DFT results

Compound	Space group	Case	Functional	Remark	Result	experiment
Al2AsSb	R3m	-1.5% [0001] uniaxial strain	MACE-MPA-0 (machine-learned potential)	without LO-TO splitting	top optical phonon 337 cm-1	-
CuF2	Pbca	-	rVV10	-	volume 11 Å³/atom	CuF2 (P21/c): volume = 11.57 Å³/atom (diffraction)
Mn2SSe	C222	+1.12% shear strain between [001] and [100]	DFT-PBE	doubtful: differences from other cells or methods may come from unequal k-meshes, smearings or other settings	largest spin moment on one atom 3.896 μB	-
BaPbSn2O6	Pmm2	8 GPa	DFT (LDA)	-	theoretical band gap 1.9 eV	-
LiCaCuAl	F-43m	-	SevenNet-l3i5 (machine-learned potential)	-	energy of formation -0.1 eV/atom	-
GaAlSb2	R3m	-	HSE06@PBE	-	theoretical band gap 0.6 eV	-
InFeNP	Pmm2	(001) in-plane biaxial strain of -1.5%	WC	-	density of states within about 0.2 eV of the Fermi level 0.464 states/eV per atom	-
Si5C4Ge	Cm	+0.5% [100] uniaxial strain	PET-OMAD-S (machine-learned potential)	-	volume 12 Å³/atom	-
SnPbSi2O8	Imm2	5 GPa	DFT-PBEsol	-	volume 10 Å³/atom	-
L10 CoNi	P4/mmm	-	DFT-PBEsol	-	net moment 1.1 μB/atom	Co0.5Ni0.5 (alloy, Fm-3m): saturation moment per atom = 1.14 μB
Zn2Fe2Nb2O9	Cc	-	PBE+U	-	largest spin moment on one atom 3.740 μB	-
L10 FePd	P4/mmm	spins ferromagnetic	DFT (LDA)	-	volume 13 Å³/atom	-
Cu2InGaO4	Imm2	-	SevenNet-0 (machine-learned potential)	-	shear modulus (Hill average) 35.72 GPa; Young's modulus (Hill average) 98.66 GPa; Poisson's ratio (Hill average) 0.381; longitudinal speed of sound in a polycrystal 5.531 km/s; transverse speed of sound in a polycrystal 2.425 km/s; elastic Debye temperature 348.1 K	-
Pt3Ni3Al2	Pmmm	-	PET-OMat-S (machine-learned potential)	-	energy of formation -0.6 eV/atom	-
Ga3AlSbAs3	Pm	-	DFT-PBEsol	doubtful: the gap is so narrow that the bands may be inverted	mean electron mass 0.03 m_e	-
Hf8C3N3	C2/m	+2% biaxial strain in the (001) plane	PET-OMAD-S (machine-learned potential)	-	energy relative to the unstrained cell 13.46 meV/atom; mean in-plane stress, positive in tension 7.761 GPa	-